Simulation summary

1. BaHOBr in P6₃mc, hexagonal, lattice parameters set to SrHOBr values: HSE12 (remark: doubtful) me* 0.77 m_e
2. AgAu₄PdSn₂ in Pmm2, orthorhombic: PET-MAD-S 1.6 (machine-learned potential) Voigt–Reuss–Hill shear modulus 16.65 GPa, E_VRH 47.40 GPa, Hill-averaged Poisson ratio 0.423, polycrystalline longitudinal sound velocity 3.005 km s⁻¹, vt (polycrystal) 1.097 km s⁻¹, θD from the mean sound velocity 140.0 K
3. cubic palladium diselenide, under 15 GPa: PET-MAD-S 1.6 (machine-learned potential) V/N 18 Å3/atom; vs lab value: PdSe2 (Pbca) at ambient pressure: volume 21.20 Å³/atom (diffraction)
4. C14H16P2S6 in P-1, at 4 GPa: HSE06+D3(BJ) calculated band gap 0.8 eV